crystal  space group  functional  result  observed
beta-FeNaO$_{2}$  -  PBE0  cell length a 5.695 angstrom; unit-cell edge length b 7.089 angstrom; c 5.394 angstrom  a = 5.672, b = 7.136, c = 5.377 Å (diffraction, on the paper's own axes)
tetragonal CuGd$_{2}$O$_{4}$  #139  r2SCAN+U, with PBEsol+U's ε∞  static dielectric constant ε$_{0}$ 20.5  static permittivity 13.5 (single crystal, in the basal plane, 300 K, infrared reflectance)
orthorhombic NiLa  #63  r2SCAN+rVV10  atomization energy per atom 4.82 eV/atom  -
C40 VSi$_{2}$  -  revTPSS  cell volume per atom 12.4 Å3/atom  volume 12.82 Å³/atom (diffraction)